Calculated properties

CdGePBi in I2_12_12_1 was studied in r2SCAN+rVV10, where its formation enthalpy equals 0.08 eV per atom.

Within r2SCAN meta-GGA, Ba3Zr2PbO9 in P-3m1 (-2.25% biaxial strain in the (0001) plane) is found to have a lowest q = 0 optical phonon frequency ν_opt (minus sign if imaginary) of 75.52 cm^-1, a direction-averaged optical dielectric constant of 4.598, an orientationally averaged refractive index in the long-wavelength limit of 2.144 and a birefringence (n_e − n_o) of 0.026.

InGaAlAs3 in P3m1 (ε_[0001] = +1.5%, uniaxial) was studied in PET-MAD-S 1.6+D3(BJ) (machine-learned potential), where its mean atomic volume equals 24.5 A^3/atom.

RhTaO4 in I41md was studied in HSE06 hybrid DFT (remark: doubtful: it includes the strain energy of another functional's geometry), where its formation enthalpy equals -2.11 eV per atom.

Within HSE06 hybrid DFT, SnSi3CGe3 in P3m1 is found to have a theoretical electronic band gap of 0.00 eV.

Cu3AsS4 in I-42m (+2% uniaxial strain along [100]) was studied in HSE06 hybrid DFT (remark: doubtful), where its theoretical lowest direct band-gap energy E_dir equals 1.216 eV. Experiment gives unstrained Cu3AsS4 (I-42m) a band gap of 1.2 eV.

Within r2SCAN meta-GGA, FeRu3Pt8 in C2/m (remark: not the ground state; doubtful) is found to have a magnetic moment of 0.52 μ_B/atom.

Within r2SCAN meta-GGA, Ca2Au in Cmce (remark: without LO-TO splitting) is found to have an ω_max(Γ) of 175 cm^-1.

Be3Hg2ZnS6 in P3m1 (biaxial ε_∥ = -3.6%, (0001) plane) was studied in HSE06 hybrid DFT, where its theoretical electronic band gap equals 0.59 eV.

O in C2/m was studied in DFT-LDA (remark: without LO-TO splitting), where its ω_max(Γ) equals 1605 cm^-1.

Cd2Ge2AsP3 in C2 (ε_[100] = +2%, uniaxial) was studied in r2SCAN+rVV10, where its strain energy per atom equals 2.211 meV per atom and its stress along the uniaxial loading direction (positive for tension) equals 1.571 GPa.

Ag2Al2STe3 in C2 (under 1.5 GPa) was studied in HSE06 hybrid DFT, where its theoretical electronic band gap equals 2.21 eV.

TaNb2AlB8 in P6/mmm was studied in DFT (PBEsol), where its lowest q = 0 optical phonon frequency ν_opt (minus sign if imaginary) equals 111.1 cm^-1, its ρ_ph(300 K) in the ab plane equals 11.13 μΩ-cm, its phonon-limited resistivity along the c axis at 300 K equals 18.98 μΩ-cm, its electron-phonon coupling parameter equals 0.456 and its electronic MFP λ_e (T = 300 K) equals 9.377 nm.

MgCN2 in R-3m was studied in PET-MAD-S 1.6 (machine-learned potential), where its mean atomic volume equals 10.9 A^3/atom.

Ga2Te3 in I4_1md (biaxial ε_∥ = -0.75%, (001) plane) was studied in r2SCAN meta-GGA, where its strain energy per atom equals 0.784 meV per atom and its avg. in-plane stress (+ = tension) equals -0.473 GPa.

Zr2CS in R3m was studied in HSE06 hybrid DFT, where its theoretical electronic band gap equals 0.00 eV. When Zr2CS (211 MAX phase, hexagonal, P63/mmc) is measured, the band gap is 0 eV (metallic, no gap).

Within HSE06 hybrid DFT, VWCN in R-3m is found to have a theoretical electronic band gap of 0.00 eV.

Within BEEF-vdW, ZrRhPdAu in Pmmm is found to have a DOS near E_F (about ±0.2 eV) of 0.304 states/eV per atom and a mean carrier speed at the Fermi energy of 2.791 10⁵ m/s.

Within HSE06+D3, CClN in Pmmn (under 3 GPa) is found to have a mean atomic volume of 17.0 A^3/atom. In the lab, CClN (Pmmn) at ambient pressure shows a volume of 21.63 Å³/atom (diffraction).

Within DFT (PBEsol), Zr2NbRh in P4/mmm (constrained to the Zr2NbAu lattice) is found to have a DOS near E_F (about ±0.2 eV) of 1.117 states/eV per atom, a mean carrier speed at the Fermi energy of 3.536 10⁵ m/s, a direction-averaged Drude plasma frequency of 5.060 eV, an in-plane Drude plasma frequency of 5.250 eV, a Drude plasma energy ħω_p along the c axis of 4.656 eV and an orientation-averaged ρλ product of 8.427 10⁻¹⁶ Ω m².

GaSbO4 in C2/m was studied in DFT (PBEsol), where its bulk elastic modulus equals 160 GPa.

Li2O in Fm-3m (+0.8% uniaxial strain along [110]) was studied in PBE0, where its theoretical electronic band gap equals 7.34 eV. In the lab, unstrained Li2O (Fm-3m) shows a band gap of 8.0 eV.

rhombohedral Al4C3 (+1.8% shear deformation between [0001] and [11-20]) was studied in PBEsol0 (remark: without LO-TO splitting), where its ω_max(Γ) equals 901 cm^-1. As measured, Al4C3 (R-3m) has a highest zone-centre phonon of 864 cm⁻¹ (the highest of six Raman-active modes, at room temperature, by Raman spectroscopy, on a powder).

Zn5MgS6 in C2/m was studied in DFT (PBEsol) (remark: doubtful: two programs disagree under PBEsol), where its m_e* equals 0.54 m₀.